Task: estimate the DFT (r2SCAN) result for copper.
Answer: DOS within ~0.2 eV of EF 0.283 states/eV per atom, mean magnitude of the group velocity on the Fermi surface 11.51 10⁵ m/s, Hill shear modulus 56.95 GPa, polycrystalline Young's modulus (Hill) 152.8 GPa, single-crystal elastic constant C11 198.0 GPa and single-crystal elastic constant C12 141.9 GPa
Measurements on it find a shear modulus of 44 GPa (fcc), a Young's modulus of 130 GPa (fcc, 298 K), a C11 of 169 GPa and a C12 of 121 GPa (single crystal, 300 K).